Computed values

r2SCAN run on AlN, 2D form finished: orientationally averaged effective hole mass (harmonic average) = 1.489 m0
PBE run on InAlSe3 [R-3], on the lattice of InAlS3 finished: calculated Eg = 1.33 eV
PBEsol run on hexagonal La2O3 [P-3m1], -2.4% biaxial strain in the (0001) plane (remark: without LO-TO splitting) finished: highest Γ-point phonon frequency = 443 cm⁻¹; vs measured: unstrained La2O3 (P-3m1): highest zone-centre phonon 408 cm⁻¹ (single crystal, Raman spectroscopy)
revPBE run on Ni₂AgSn [F4̄3m, cubic] finished: DOS near EF (about ±0.2 eV) = 0.649 states/eV per atom, average band velocity magnitude at EF = 5.509 10⁵ m/s
PBE run on W₃MoN₄ [Pmm2, orthorhombic], +1.6% equibiaxial strain in (100), other strain components zero finished: mean nearest-neighbour distance = 2.170 Å, shortest W–neighbor distance in the first coordination shell = 2.128 Å, d_max from W to its first coordination shell = 2.318 Å
PBE run on Ba₂SI₂ [Ibam, orthorhombic], uniaxial strain ε = -1.5% along [010] finished: lattice constant a = 8.777 Å, unit cell dimension b = 13.29 Å, unit cell dimension c = 7.895 Å, mass density = 4.043 g/cm3, mean nearest-neighbour distance = 3.198 Å, shortest Ba–neighbor distance in the first coordination shell = 2.994 Å
PBE run on Ge₅C₃ [P3m1, trigonal] (remark: doubtful: it includes the strain energy of another functional's geometry) finished: formation energy per atom = 0.49 eV atom⁻¹
AM05 run on Li₃AlH₆ [R3̄, rhombohedral], uniaxial strain ε = +3% along [0001] finished: orientationally averaged effective hole mass (harmonic average) = 0.962 m0
r2SCAN run on Co₉S₈ [Fm3̄m, cubic], uniaxial strain ε = -2% along [001] finished: average volume per atom = 13.4 Å3/atom; vs measured: unstrained Co9S8 (Fm-3m): volume 14.39 Å³/atom (diffraction)
rev-vdW-DF2 run on PbSnS₂ [P3m1, trigonal] finished: calculated Eg = 0.82 eV; vs measured: PbSnS2 (Pnma): optical gap 1.05 eV
PBE run on PdNiSi [F4̄3m, cubic] finished: DOS near EF (about ±0.2 eV) = 0.611 states/eV per atom, average band velocity magnitude at EF = 6.639 10⁵ m/s
LDA run on 2H-CuAlO₂ finished: average volume per atom = 9.6 Å3/atom; vs measured: volume 9.99 Å³/atom (diffraction)
LDA run on Mn [Im3̄m, cubic] finished: mass density = 9.010 g/cm3, mean nearest-neighbour distance = 2.361 Å, lattice constant a = 2.726 Å, ⟨d⟩ from the Mn site to its 8 NNs = 2.361 Å; vs measured: Mn (cubic): density 7.4 g/cm³ (293 K)
PET-OMAD-S+D3(BJ) (machine-learned potential) run on ZnGeN₂ [R3m, rhombohedral], using the ZnSiN₂ cell parameters finished: frequency of the lowest Γ-point optical mode (negative values denote imaginary frequencies) = 85.20 cm⁻¹
rigid-ion Morse (force field) run on SnSiO₄ [Cmmm, orthorhombic], using the GeSiO₄ cell parameters finished: bulk elastic modulus = 443 GPa
LDA run on FeBr2, sheet, +1% biaxial strain in its plane finished: frequency of the lowest Γ-point optical mode (negative values denote imaginary frequencies) = 98.83 cm⁻¹
PBEsol run on LiNiO₂ [C2/m, monoclinic] finished: average band velocity magnitude at EF = 1.446 10⁵ m/s, largest local magnetic moment (spin contribution) = 0.699 μ_B
PET-OMat-S (machine-learned potential) run on ZnTiCO [R3m, rhombohedral], +1% isotropic strain within the (101̄0) plane (remark: without LO-TO splitting) finished: highest Γ-point phonon frequency = 740 cm⁻¹
PBEsol run on Sn2GeSi2 [Imm2], +1.2% uniaxial strain along [100] finished: DOS near EF (about ±0.2 eV) = 0.076 states/eV per atom, strain energy per atom = 0.864 meV atom⁻¹, uniaxial stress (+ tensile, − compressive) = 0.960 GPa
optB86b-vdW run on rhombohedral CsGeI₃, +1% equibiaxial strain in (112̄0), other strain components zero finished: effective mass of electrons = 0.25 m0
PBEsol run on Al₂PAs [R3m, rhombohedral] finished: C13 = 42.17 GPa, C33 = 153.4 GPa, C44 = 37.41 GPa
rev-vdW-DF2 run on ZnSnO₂ [P4/nmm, tetragonal] (remark: without LO-TO splitting) finished: highest Γ-point phonon frequency = 562 cm⁻¹
r2SCAN run on In₄Al₂P₃Sb₃ [Cm, monoclinic] finished: orientationally averaged effective hole mass (harmonic average) = 0.153 m0
PBEsol run on Cu₃Al [Pmmm, orthorhombic] finished: calculated Eg = 0.00 eV